DFT results

When SrMgF4 (Cmc21) is calculated with DFT (LDA), the theoretical band-gap energy is 6.3 eV.
When YScGa2N4 (C2/m) is calculated with DFT (r2SCAN), the theoretical band-gap energy is 1.8 eV.
When Ag3NbTeS3 (R3m) is calculated with DFT (r2SCAN), the theoretical band-gap energy is 1.6 eV.
We ran optB88-vdW on an In5P4Sb(100) slab (I-4m2) (8.5-Å-thick slab) and found that its theoretical band-gap energy is 0.7 eV.
When bulk MgO (Fm-3m) is measured, the band gap is 7.7 eV (approximate). We ran vdW-DF-C09 on the (11-20) surface of wurtzite MgO (P63mc) (8.3 Å film) and found that its theoretical band-gap energy is 3.1 eV.
We ran hybrid DFT (HSE06) on CdBrCl (Pmm2) and found that its theoretical band-gap energy is 3.4 eV.
When a freestanding sheet of MoSeTe (R3m) (1-layer slab) is calculated with rSCAN, the theoretical band-gap energy is 1.5 eV.
Experimentally, LaScO3 (Pnma) has a band gap of 6.0 eV (onset of optical conductivity). We ran B3LYP on orthorhombic LaScO3 and found that its theoretical band-gap energy is 6.2 eV.
When the (010) surface of YScInN3 (Imm2) (9.4 Å film) is calculated with DFT-PBEsol, the theoretical band-gap energy is 1.2 eV.
Experiment gives bulk CdF2 (Fm-3m) a band gap of 7.8 eV (an indirect gap, at an unstated temperature). We ran PBE0@PBE on a cubic CdF2(111) slab (9.5-Å-thick slab) and found that its theoretical band-gap energy is 5.9 eV.
Experimentally, InGaO3 (β-Ga2O3 type, C2/m) has a band gap of 3.3 eV (approximate). When InGaO3 (R3m) is calculated with HSE06+D3(BJ)-ATM, the theoretical band-gap energy is 2.8 eV.
When a freestanding sheet of MgZnCl4 (C2/m) (1-layer slab) is calculated with PBEsol+D3(BJ), the theoretical band-gap energy is 4.7 eV.
We ran DFT (LDA) on a freestanding sheet of MgGeTi2O6 and found that its theoretical band-gap energy is 2.5 eV.
When Ta2NbSb (Ama2) is calculated with DFT-PBE, the theoretical band-gap energy is 0.0 eV.
We ran HSE06@PBE on the (11-20) surface of Cd2SeTe (P3m1) (8.9 Å film) and found that its theoretical band-gap energy is 2.2 eV.
When a freestanding sheet of SnZrF6 (P2/c) (2 layers thick) is calculated with rev-vdW-DF2, the theoretical band-gap energy is 4.1 eV.
In experiments on LiBi (P4/mmm), the band gap is 0 eV (α, L1_0, a metal, no gap). When CuAu-type LiBi is calculated with r2SCAN+D3(BJ), the theoretical band-gap energy is 0.0 eV.
We ran r2SCAN+rVV10 on a TaVO5(010) slab (P21/m) (9.3-Å-thick slab) and found that its theoretical band-gap energy is 1.5 eV.
When a freestanding sheet of In6Se5S (Cm) (1-layer slab) is calculated with PBE0@PBE, the theoretical band-gap energy is 3.0 eV.
When a sheet of ZrSnSSe3 (Cm) (2 layers) is calculated with r2SCAN+rVV10, the theoretical band-gap energy is 0.9 eV.
We ran PBE0@PBE on a Li3Cl2I(110) slab (I4/mmm) (8.2-Å-thick slab) and found that its theoretical band-gap energy is 6.6 eV.
We ran WC on PdAu2Cu3Sn6 (R3) and found that its theoretical band-gap energy is 0.0 eV.
We ran hybrid DFT (HSE06) on GaScO3 (C2/m) and found that its theoretical band-gap energy is 5.1 eV.
As measured, bulk CuGaSe2 (chalcopyrite, I-42d) has a band gap of 1.68 eV (300 K). We ran DFT-PBEsol on the (110) surface of chalcopyrite CuGaSe2 (I-42d) (7.9 Å film) and found that its theoretical band-gap energy is 1.1 eV.
Experiment gives HfTiO4 (orthorhombic, Pbcn) an optical gap of 3.42 eV (film, annealed, indirect allowed transition, XPS Hf:Ti 0.38:0.62, optical absorption). When a HfTiO4(100) slab (P21) (9.9-Å-thick slab) is calculated with hybrid DFT (HSE06), the theoretical band-gap energy is 3.9 eV.
We ran DFT (LDA) on cubic CsHgCl3 (Pm-3m) and found that its theoretical band-gap energy is 0.0 eV.
When In3P2Sb (Imm2) is calculated with hybrid DFT (HSE06), the theoretical band-gap energy is 0.7 eV.
We ran RPBE on BaMnAu2 (P4/mmm) and found that its theoretical band-gap energy is 0.0 eV.
We ran PBE0@PBE on SnGeSi2O8 (C2) and found that its theoretical band-gap energy is 6.1 eV.
Measurements on bulk GeO2 (rutile, P42/mnm) find a band gap of 4.68 eV. We ran HSE03 on a rutile GeO2(100) slab (8.9-Å-thick slab) and found that its theoretical band-gap energy is 3.8 eV.
Experiment gives bulk GeSe2 (amorphous, glass) an optical gap of 2.24 eV (approximate). We ran DFT (LDA) on a GeSe2(110) slab (I-42d) (12.9-Å-thick slab) and found that its theoretical band-gap energy is 1.4 eV.
When a Pb3Sn2SSe4(11-20) slab (R3m) (8.5-Å-thick slab) is calculated with DFT (r2SCAN), the theoretical band-gap energy is 1.2 eV.